Calculated properties

TiCuGa2 [P4/mmm] by PBEsol -> computed band gap 0.00 eV
MoTaSe₃Te [P3m1, no. 156] by HSE06+D3(BJ) -> computed band gap 0.00 eV
ordered BeS₀.₂Te₀.₈ [R3m, no. 160], +1% biaxial strain in the (10-10) plane by HSEsol -> computed band gap 2.22 eV
Hg₂Cd₂S₃Se [Amm2, no. 38] by r2SCAN -> computed band gap 0.45 eV
A15 SnMo₃, -1% biaxial strain in the (001) plane by HSE06 -> computed band gap 0.00 eV
GaIn₅As₄Sb₂ [C222, no. 21] by HISS -> computed band gap 0.62 eV
FeNb₃ [Fm3̄m, no. 225], on the lattice of Nb3Ru by AM05+SOC -> computed band gap 0.00 eV
MoSSe [Cm, no. 8], +1.5% biaxial strain in the (100) plane by GFN1-xTB (tight binding) (remark: doubtful: it relaxed to a cell whose proportions differ from the given one's by over 8%) -> computed band gap 0.88 eV [measured: MoSSe (Janus 1H monolayer, P3m1): optical gap = 1.75 eV (monolayer, 77 K, photoluminescence)]
Ni₂CdCa₂ [Immm, no. 71] by r2SCAN -> computed band gap 0.00 eV
Mo₂TaSiC₄ [P3m1, no. 156] by LDA -> computed band gap 0.00 eV
ZnHgCd₂Se₄ [Cm, no. 8], +1.6% biaxial strain in the (001) plane by PBEsol (remark: doubtful: the gap is so narrow that the bands may be crossed or inverted) -> computed band gap 0.07 eV
ZrAu₃NaSe₄ [P4̄3m, no. 215] by mBJ -> computed band gap 0.87 eV